First-principles data

Ga4PAs3 (space group Pc) was studied in PET-OMat-S (machine-learned potential), where its atomic volume equals 23.0 Å³ per atom.
Experiment gives NbZn3 (Pm-3m) a volume of 15.22 Å³/atom (diffraction). Within WC, L12 NbZn3 (space group Pm-3m) is found to have an atomic volume of 14.5 Å³ per atom.